First-principles data

CoNa6F8 (space group Fm-3m) was studied in HSE06 (remark: the magnetic order is undecided), where its magnetic moment per atom equals 0.00 μ_B/atom.

Within r²SCAN, against HSE06's band edges, substitutional Pb on the Bi site in γ-MoBi2O6 is found to have a donor transition level below the conduction band minimum of 2.12 eV, a deepest defect transition level, from the nearer of the VBM and CBM of 1.08 eV and a depth of the impurity acceptor level above the top of the valence band of 1.08 eV.

Within HSE06, LuLaO3 (space group Pnma) is found to have a calculated minimum vertical gap between the valence and conduction bands of 6.39 eV and a calculated band gap with SOC of 6.35 eV. When it is measured, the optical gap is 5.6 eV (at an unstated temperature, on a single crystal).

Within r²SCAN+rVV10, N3S3F3(10-10) surface (space group R-3) is found to have a surface energy σ of 0.15 J/m2.

Within r2SCAN, Co3S4(111) surface (space group Fd-3m) (slab: large) is found to have an adsorption energy E_ads of F at the r2SCAN level of 0.212 eV.

ZnTb4Si3 (space group Pmm2) was studied in r2SCAN (remark: 4f moments left out; the magnetic order is undecided), where its maximum magnetic moment on an individual atom equals 0.10 μ_B, its saturation magnetization equals 0.00 T, its absolute value of the spin polarization at E_F equals 10 % and its energetic preference for ferromagnetism over the lowest-lying alternative ordering equals 0.0 meV per magnetic atom.

Within r²SCAN+rVV10, BiAg3Se4(001) surface (space group C2/m) is found to have a surface energy σ of 0.60 J/m2.

Substitutional Br on the O site in HfO2 (space group Pca2_1) was studied in the study of a defect in HSE06 (with r²SCAN's lattice and size correction), where its HSE06 donor ionization energy equals 0.87 eV, its defect acceptor charge transition level (CTL) relative to E_V from the HSE06 hybrid functional equals 5.21 eV and its distance of the deepest charge transition level from the closer band edge, calculated with HSE06 equals 0.87 eV.

Within HSE06, BaSe2C2N2 (space group C2/c) is found to have a calculated minimum vertical gap between the valence and conduction bands of 4.65 eV, a calculated band gap with SOC of 4.55 eV, a calculated density of 3.41 g/cm^3 and an energy above the convex hull of competing phases of 302 meV/atom.

MgCu2O4 (space group I4_1/a) was studied in HSE06, where its atomic volume equals 9.6 Å³ per atom.

Ta2HfC3 (space group P-3m1) was studied in a learned potential, on slabs that it relaxed and DFT didn't, where its ⟨γ⟩_Wulff (MLIP-relaxed slabs, not DFT-relaxed) equals 2.11 J/m2, its Wulff area fraction of the main facet family from slabs relaxed with a machine-learning potential but not with DFT equals 100 %, its Wulff shape flatness (MLIP-relaxed slabs, no DFT relaxation) equals 1.001, its Wulff shape elongation (MLIP-relaxed slabs, no DFT relaxation) equals 1 and its equilibrium morphology sphericity (slabs optimised by ML potential, not by DFT) equals 0.81.

Within HSEsol, In16Cd7MgBr32 (space group C2/m) is found to have a calculated band gap with SOC of 2.49 eV, a calculated density of 4.86 g/cm^3 and an energy above the convex hull of competing phases of 16 meV/atom.

Within HSE06, LiKTe (space group P4/nmm) is found to have a calculated minimum vertical gap between the valence and conduction bands of 3.28 eV and a calculated band gap with SOC of 3.01 eV.

KSbO2 (space group C2/c) was studied in r2SCAN, where its atomic volume equals 18.8 Å³ per atom.

Mn5Na3Ge6O20 (space group P-1) was studied in r²SCAN+U, where its formation energy from the elements equals -2.02 eV/atom.

In2La4N (space group I4/mmm) was studied in r²SCAN+rVV10, where its Wulff shape elongation equals 1, its particle flatness (Wulff model) equals 1.544, its percentage of total facet area from the dominant form in the equilibrium morphology equals 35 %, its weighted surface energy of the Wulff shape equals 0.83 J/m2, its formation energy E_f of 5 nm NPs equals -0.619 eV/atom and its equilibrium morphology sphericity equals 0.91.